DFT results

FePS3 (space group C2/m)
functional: rVV10
theoretical Eg: 0.0 eV

BaSrZr2O6 (space group Amm2)
functional: HSE03
theoretical Eg: 4.5 eV

ζ′-Au5Sn
functional: r2SCAN+D3(BJ)
theoretical Eg: 0.0 eV
lab value: band gap = 0 eV (a metal, no gap)

spinel MgAl2S4
functional: PW91
theoretical Eg: 2.5 eV
lab value: MgAl2S4 (Pnma): band gap = 4.33 eV (single crystal, 13 K, optical absorption)

Al2AsSb (space group P3m1)
functional: r2SCAN
theoretical Eg: 0.7 eV

ScGa2AlO6 (space group R3)
functional: GW (G0W0@PBE)
theoretical Eg: 5.5 eV

SnPtSe4 (space group P2/m), -0.5% biaxial strain in the (100) plane
functional: r2SCAN+D3(BJ)
theoretical Eg: 0.6 eV

LiCo3Fe3Ge4 (space group R3m), +0.5% biaxial strain in the (11-20) plane
functional: PBE
theoretical Eg: 0.0 eV